Benchmark for KGaP4O12 (C2/m)

Volume
- calculated, DFT (r2SCAN): 14.47 Å³/atom
- measured: 14.46 Å³/atom (diffraction)